Computed values

Within DFT-r2SCAN, the (110) Ir2ZnAl surface (space group No. 225) (film thickness 12.7 Å) is found to have an average nearest-neighbor distance of 2.566 angstrom, a distance between the top and bottom atomic planes of the slab of 10.99 angstrom and a minimum interatomic distance of 2.525 angstrom. Mg2AlGa3S4Se4 (space group No. 1) was studied in DFT-r2SCAN, where its volume equals 23.9 Å3/atom. Within r²SCAN-L, PtAgBi2 (space group No. 164) is found to have an electronic DOS in a window of about ±0.2 eV centered on the Fermi energy of 0.358 states/eV per atom and a mean magnitude of the group velocity on the Fermi surface of 7.527 10⁵ m/s. Within DFT (LDA), CsBr3 (space group No. 166) (remark: doubtful: it includes the strain energy of another functional's geometry) is found to have a formation energy from the elements of -1.31 eV per atom. In the lab, CsBr3 (Pnma) shows a formation enthalpy of -432.6 kJ/mol (298.15 K, National Bureau of Standards evaluation of measurements).